compound & space group & case & method & remark & result & experiment \\
\hline
HfSnSe4 & P-4m2 & at 0.5 GPa & DFT (PBEsol) & - & volume change -0.765 % & - \\
ZnP$_{3}$ & No. 166 & - & DFT (PBEsol) & doubtful: it includes the strain energy of another functional's geometry & heat of formation 0.02 eV per atom & - \\
K$_{8}$SeS$_{3}$ & No. 221 & - & r2SCAN meta-GGA & - & calculated direct gap E$_{g}$,dir 2.628 eV & - \\
Ge$_{2}$WCrTe$_{6}$ & - & free-standing 2D crystal, under an in-plane biaxial strain of +4.8% & DFT (PBEsol) & - & nearest-neighbor distance averaged over all atoms 2.629 angstrom; z$_{max}$ − z$_{min}$ of the atomic positions 3.243 angstrom; d$_{min}$(W–first shell) 2.785 angstrom; longest W bond length in the first coordination shell 2.785 angstrom & - \\
CsRbCd$_{2}$F$_{6}$ & No. 225 & +2% [111] uniaxial strain, lateral dimensions fixed & PW91 & doubtful & hole effective mass (harmonic mean over directions) 1.043 m0 & - \\
La$_{2}$Se$_{2}$HI & No. 25 & (100) biaxial strain, ε = +2% & PET-OMat-S (machine-learned potential) & - & cell volume per atom 29.9 Å^3/atom & - \\
HfFe$_{6}$Ga$_{6}$ & No. 71 & (001) biaxial strain, ε = +3% & DFT-LDA & - & near-Fermi-level density of states (DOS, window half-width ≈ 0.4 eV) 0.692 states/eV per atom; spin polarisation in the vicinity of the Fermi level -27.37 %; highest spin magnetic moment among all atomic sites 1.761 μB; strain energy 22.93 meV per atom; average in-plane stress (tensile positive) 9.304 GPa & - \\
Pb6S5Se & C2/m & - & revPBE & doubtful: it includes the strain energy of another functional's geometry & heat of formation -0.51 eV per atom & - \\
SnZn$_{2}$CdO$_{4}$ & No. 6 & - & MS2 & - & calculated band gap 0.53 eV & - \\
wurtzite indium monoantimonide & - & - & PBE+D3(BJ) & without LO-TO splitting & highest-frequency Γ mode without LO–TO splitting 181 cm-1 & InSb (F-43m): highest zone-centre phonon 184.8 cm⁻¹ \\
CsCl-type CoFe & - & +2.4% [001] uniaxial strain, lateral dimensions fixed & DFT (PBE) & doubtful & near-Fermi-level density of states (DOS, window half-width ≈ 0.2 eV) 0.667 states/eV per atom; strain energy 5.198 meV per atom & - \\
dicesium tin hexaiodide & No. 225 & - & DFT (PBEsol) & without LO-TO splitting & highest-frequency Γ mode without LO–TO splitting 158 cm-1 & - \\